DFT results

At the PET-OMat-S (machine-learned potential) level, the InGaMgO4 (11-20) surface in R3m, no. 160 (thickness t = 8.4 Å) shows a γ_surf of 1.11 J/m2.
At the DFT (PBEsol) level, Cu substituting for Fe in NaFe4Sb12 in Im-3 (1 in 8) shows a unit-cell parameter a of 9.086 Å, a mean distance between the dopant and its 6 nearest neighbours of 2.624 Å and a relative change in volume per atom of 0.400 %.
According to DFT (r2SCAN), the Os4Cd3Si3 (100) surface in C2/m, no. 12 (thickness t = 7.0 Å) has a mean nearest-neighbour distance of 2.515 Å, a film thickness measured between the outermost atomic centers of 5.574 Å and a smallest interatomic separation of 2.372 Å.
According to DFT (PBE), the ordered W0.5Mo0.5Si2 (100) surface in C2/m, no. 12 (thickness t = 7.9 Å) has a work function Φ of 4.48 eV.
At the DFT (LDA) level, the (100) surface of NbAs2 in C2/m (16.3 Å film) shows a work function Φ of 4.89 eV.
According to DFT (r2SCAN), the LaScAl2O6 (100) surface in Imm2, no. 44 (thickness t = 10.7 Å) (remark: doubtful: the cells may differ in a second way, such as a distortion that only some of them made, so their differences needn't come from the stated change) has an ionization potential (IP) of 5.79 eV.
According to DFT (PBE), a neutral Zr interstitial in SrZrNb2O8 in C2 (24-atom cell) has a total magnetic moment per cell of 2 μ_B.
According to DFT (PBE), a two-dimensional crystal of ordered SnTe0.125S0.375Se0.5 (remark: doubtful: it includes the strain energy of another functional's geometry) has an alloy formation energy referenced to the corresponding Sn2SSe and Sn2TeSe sheets of 0.633 meV/atom.
At the DFT (r2SCAN) level, the zinc-blende CdSe (110) surface in F-43m, no. 216 (thickness t = 6.5 Å) shows a CBM depth below vacuum of 4.02 eV. Measurements on CdSe (wurtzite, P63mc) find an electron affinity of 4.95 eV (300 K).
According to HSE06@PBE, the alpha-Ga2O3 (0001) surface in R-3c, no. 167 (thickness t = 11.2 Å) has a CBM depth below vacuum of 3.63 eV. In experiments on Ga2O3 (C2/m), the electron affinity is 4 eV (approximate).
According to DFT (PBE), neutral V_N (site 3 of 4) in Ge2SiN4 in R3m, no. 160 (28 atoms per supercell, pure elements as reference) has a ΔEf of 2.14 eV.
At the MACE-MPA-0 (machine-learned potential) level, CaFe2PAs in I4mm, no. 107 shows a volume of 15.4 Å³/atom.
At the DFT (r2SCAN) level, the hexagonal delafossite ScCuO2 (11-20) surface (thickness t = 8.0 Å) shows an ionization potential (IP) of 4.18 eV.
According to hybrid DFT (HSE06), ordered Al0.75In0.25N in Cm, no. 8 has a computed VBM–CBM gap of 3.52 eV.
At the MACE-MPA-0 (machine-learned potential) level, Ta2O5 in Pbam, no. 55 (remark: doubtful: it relaxed to a cell whose proportions differ from the given one's by over 8%) shows a volume of 17.4 Å³/atom. When Ta2O5 (Pmmm) is measured, the volume is 12.73 Å³/atom (diffraction).
At the optB86b-vdW level, Zn_Ag in NaAgSc2Te2Se2 in P4/mmm, no. 123 (site fraction 1/4) (remark: doubtful: it includes the strain energy of another functional's geometry) shows a ΔE_sub of -0.51 eV.
At the DFT (PBEsol) level, the (101) surface of tetragonal BaFe2As2 in I4/mmm (7.5 Å film) (remark: doubtful) shows a N(E) within ~0.2 eV of EF of 1.056 states/eV per atom.
At the r2SCAN0 level, ordered Mg0.5Cd0.5Sn0.5Ge0.5O3 in R3, no. 146 (remark: doubtful: it includes the strain energy of another functional's geometry) shows a ΔE_mix vs. R3 MgCdSn2O6 and R3 MgCdGe2O6 of 14.33 meV/atom.
According to PET-OMat-S (machine-learned potential), the ordered Cd0.75Zn0.25S0.5Se0.5 (11-20) surface in R3m, no. 160 (thickness t = 10.3 Å) has a γ_surf of 0.23 J/m2.
According to DFT (PBEsol), a two-dimensional crystal of ordered Hf0.5Zr0.5S2 has an ionization potential (IP) of 6.34 eV.
According to DFT (LDA), GeSi2 in P3m1, no. 156 has a computed width of the largest electronic gap close to EF of 0.430 eV and a computed ε(lowest unoccupied) − ε(highest occupied) of 0.430 eV.
At the PET-OMAD-S+D3(BJ) (machine-learned potential) level, In8Se5S3 in Cm shows a VRH shear modulus G of 18.90 GPa, an E_Hill of 48.13 GPa and a Voigt-Reuss-Hill Poisson ratio ν_VRH of 0.273.
At the PET-MAD-S 1.6 (machine-learned potential) level, Sc2Ga3AlN6 in P3m1 shows a second-order elastic constant C44 of 116.4 GPa and a Voigt-Reuss-Hill Poisson ratio ν_VRH of 0.256.
At the PBE+D3(BJ) level, a sheet of GeP in C2/m (3 layers) shows a CBM depth below vacuum of 4.25 eV.
According to DFT (PBE), neutral V_N (site 3 of 6) in GaAl5N6 in Cm, no. 8 (supercell size: 36 atoms) has a computed width of the largest electronic gap close to EF of 2.505 eV and a computed ε(lowest unoccupied) − ε(highest occupied) of 0.000 eV.
At the PET-OMat-S (machine-learned potential) level, Ta_W in W2MoSi6 in C222, no. 21 (site fraction 1/8) shows a ΔE_sub of -0.56 eV.
At the PBE+D3(BJ) level, the fcc Al (110) surface (thickness t = 7.1 Å) shows a work function Φ of 3.94 eV. In the lab, it shows a work function of 4.28 eV (fcc, (110) face).
At the PBE+D3(BJ) level, ordered HfS0.5Se0.5Te in P3m1, no. 156 shows a unit-cell parameter a of 3.760 Å and a c-axis length of 25.20 Å.
According to DFT (PBEsol), As substituting for Si in CoNi3Si8 in Pm-3m (6.25% As) has a unit-cell parameter a of 5.387 Å, a mean distance between the dopant and its 4 nearest neighbours of 2.376 Å and a relative change in volume per atom of 1.761 %.
According to DFT (PBE), the (001) surface of WMo2 in I4/mmm (4.7 Å film) (remark: doubtful: it includes the strain energy of another functional's geometry) has a γ_surf of 3.36 J/m2.
At the DFT (LDA) level, neutral V_O (site 4 of 6) in ordered Hf0.75Zr0.25O2 in Amm2, no. 38 (supercell size: 24 atoms) shows a computed width of the largest electronic gap close to EF of 2.714 eV and a computed ε(lowest unoccupied) − ε(highest occupied) of 1.137 eV.
According to DFT (PBE), TaNb2C3 in P-3m1, no. 164 has a unit-cell parameter a of 3.165 Å and a c-axis length of 7.759 Å.